1. Sc5Sn3 (P63/mcm): LAK mean atomic volume 24.1 Å³/atom [experiment: volume = 22.85 Å³/atom (diffraction)]
2. Co3S4 (cobalt(II,III) sulfide) (Fd-3m): DFT-PBE a-axis lattice constant 9.292 angstrom [experiment: a = 9.43 Å (linnaeite)]
3. Na2SrGeS4 (R3c), r²SCAN-relaxed geometry: r2SCAN0 calculated min. direct gap 4.80 eV [experiment: band gap = 3.8 eV (powder, optical absorption edge)]
4. NbNi3 (Pmmn): HSEsol formation energy -0.27 eV/atom [experiment: formation enthalpy = -130 kJ/mol (give or take 0.049, by calorimetry)]
5. AlCl3 (C2/m): DFT-HSE06 formation energy -1.65 eV/atom [experiment: formation enthalpy = -706 kJ/mol (298 K)]
6. rock-salt zirconium mononitride: DFT-r2SCAN a-axis lattice constant 4.586 angstrom [experiment: a = 4.585 Å (fcc metal lattice, 298 K)]
7. orthorhombic silver(I) chromate: r2SCAN0 mean atomic volume 13.9 Å³/atom [experiment: volume = 13.99 Å³/atom (diffraction)]
8. B1 hafnium mononitride: DFT-PBEsol a-axis lattice constant 4.501 angstrom [experiment: a = 4.52 Å (fcc)]
9. HoB2 (P6/mmm): r2SCAN0 a-axis lattice constant 3.273 angstrom, unit-cell parameter c 3.814 angstrom [experiment: a = 3.281, c = 3.813 Å (AlB2 type, polycrystal, X-ray diffraction)]
10. iseite (Mn2Mo3O8): DFT (LDA) mean atomic volume 10.7 Å³/atom [experiment: volume = 11.50 Å³/atom (diffraction)]
11. CsDyCdSe3 (Cmcm): DFT-PBEsol a-axis lattice constant 4.216 angstrom, b 15.855 angstrom [experiment: a = 4.242, b = 15.827, c = 11.083 Å (153 K, diffraction, on the paper's own axes)]
12. tarapacaite (potassium chromate(VI)): PBE+D3 (remark: the highest polar mode's) TO(Γ) frequency 945 1/cm
13. thenardite-type cadmium orthosilicate: rev-vdW-DF2 calculated min. direct gap 1.66 eV
14. AgBiP2Se6 (R-3), on the r2SCAN+rVV10 structure: DD-RSH-CAM with spin-orbit coupling calculated min. direct gap 1.79 eV [experiment: smallest direct gap = 1.67 eV (20 K, micro-thermoreflectance)]
15. SrGa2S4 (strontium gallium sulfide) (Fddd): BLYP (remark: of the electrons alone, at long wavelengths) real part of the refractive index 2.25, linear birefringence 0.269
16. NaBH4 (P42/nmc): vdW-DF-cx mean atomic volume 9.1 Å³/atom